PET-MAD-S 1.6 (machine-learned potential) gives Cd2Hg2S2TeSe (Pm, monoclinic) (superlattice period 2 + 2) an E_f of -0.47 eV atom⁻¹.
HSE06 hybrid DFT gives a 2D sheet of CoCl2 a net magnetization of 1.00 μB/atom.
SevenNet-l3i5+D3(BJ) (machine-learned potential) predicts that Hf2SnSiO8 (Pc, monoclinic) (superlattice period 2 + 2) has a V/N of 11.2 Å³ per atom.
PBE+D3(BJ) gives a sheet of PtO2 (two layers, turned 180°, O over a deeper O) an ionisation energy of 6.99 eV.
LAK predicts that CsKSn2P2 (P3m1, trigonal) (superlattice period 1 + 1) has an E_f of -0.42 eV atom⁻¹.
PBE+D3(BJ) predicts that a 2D sheet of NbS2 (bilayer, one layer rotated by 180°, S directly above Nb) has a N(E) within ~0.2 eV of EF of 0.850 states/eV per atom and an interlayer binding energy Eb of the two sheets of 0.507 J/m².
DFT (PBE) gives ZrAlFe4 (F-43m, cubic) (superlattice period 1 + 1) a N(E) within ~0.4 eV of EF of 0.743 states/eV per atom, a DOS spin polarization near EF of -0.70 % and a largest on-site spin moment of 1.674 μ_B.
HSE06 hybrid DFT gives Sn4SSe3 (Pm, monoclinic) a calculated band gap of 1.13 eV. Experimentally, Sn4SSe3 (alloy, Pnma) has a band gap of 0.99 eV (77 K).
PET-OMat-S (machine-learned potential) gives Cs2SnGeI4Br2 (Pmmm, orthorhombic) (superlattice period 1 + 1) a bulk elastic modulus of 15 GPa.
LDA (VWN) gives cubic BaPbO3 (Pm-3m, cubic) (remark: doubtful) a N(E) within ~0.4 eV of EF of 0.142 states/eV per atom.
DFT (PBEsol) gives PrTaTe (P4/nmm) a net magnetization of 0.75 μB/atom.
MS2 gives Mg4S2TeSe (R3m, rhombohedral) (superlattice period 1 + 1) (remark: doubtful: it includes the strain energy of another functional's geometry) an E_f of -1.31 eV atom⁻¹.
HSE06@PBE predicts that a sheet of WSTe (two layers, turned 180°, S over Te) (remark: doubtful: the smearing may have much effect on the result) has a calculated band gap of 0.64 eV.
GFN1-xTB (tight binding) gives WSeS (P-3m1, trigonal) (superlattice period 4 + 4) a direction-averaged hole mass mh (harmonic mean) of 1.016 m₀.
DFT-LDA gives Ti2AlBi (Pmma, orthorhombic) (remark: doubtful) a V/N of 18.0 Å³ per atom.
DFT (PBE) gives PtAgCu2 (P4/mmm, tetragonal) a N(E) within ~0.4 eV of EF of 0.313 states/eV per atom.
r²SCAN+rVV10 predicts that TiMoSe2S2 (P-6m2, hexagonal) (superlattice period 2 + 2) has a N(E) within ~0.4 eV of EF of 0.178 states/eV per atom.
HSE06@PBE predicts that A-type Y2O3 (P-3m1, trigonal) has a calculated band gap of 5.90 eV. In the lab, Y2O3 (cubic, Ia-3) shows a band gap of 5.6 eV.
r2SCAN meta-GGA gives MnRuO3 (R3c, rhombohedral) (remark: doubtful) a calculated band gap of 0.00 eV.
PET-OMat-S (machine-learned potential) gives ThBi3 (Pm-3m) a Poisson's ratio from the Hill-averaged bulk and shear moduli of 0.383, a polycrystalline longitudinal elastic wave velocity vl of 2.614 km s⁻¹, a polycrystalline transverse sound velocity of 1.140 km s⁻¹ and a Debye temperature (elastic) of 122.2 K.
DFT (PBE) predicts that IrNi3 (R-3m) has a N(E) within ~0.4 eV of EF of 1.556 states/eV per atom, a DOS spin polarization near EF of -40.65 % and a largest on-site spin moment of 0.718 μ_B.
r2SCAN meta-GGA gives Cu (Fm-3m) a V/N of 11.5 Å³ per atom. Experimentally, Cu (Fm-3m) has a volume of 11.58 Å³/atom (diffraction).
DFT (PBE) predicts that ZrCrCN (P3m1) has a net magnetization of 0.45 μB/atom.
HSE06 hybrid DFT predicts that a 2D sheet of MoTe2 (double layer, 180° relative rotation, Te facing a hollow of the other layer) has an EA of 3.64 eV.
PBE+D3(BJ) predicts that a 2D sheet of TaSSe (bilayer, parallel stacking, Se above a hollow site) (remark: doubtful) has an E_vac − EF of 5.71 eV.
DFT (PBE) predicts that Sc2In2AlGaN6 (Pmm2) (2 + 2 superlattice) has a V/N of 11.3 Å³ per atom.
PBE+D3(BJ) predicts that Hf2Br3Cl3 (P-62m) (remark: doubtful) has a nearest-neighbor distance averaged over all atoms of 2.583 Å.
DFT (PBE) gives NaAgCl2 (P4/mmm, tetragonal) (superlattice period 1 + 1) an electron effective mass m* of 0.31 m₀.
PET-OMat-S (machine-learned potential) gives Pt2NiPdGe4 (Pm, monoclinic) (superlattice period 1 + 1) a Debye temperature (elastic) of 270.9 K.
DFT (PBE) gives Ga2NP (P3m1, trigonal) an E_f of -0.18 eV atom⁻¹.
TPSS gives SnSi2CGe2 (Imm2, orthorhombic) (remark: doubtful: it includes the strain energy of another functional's geometry) an E_f of 0.35 eV atom⁻¹.
DFT (PBE) gives KTlTeCl6 (R-3m, rhombohedral) (superlattice period 2 + 2) a direction-averaged hole mass mh (harmonic mean) of 2.015 m₀.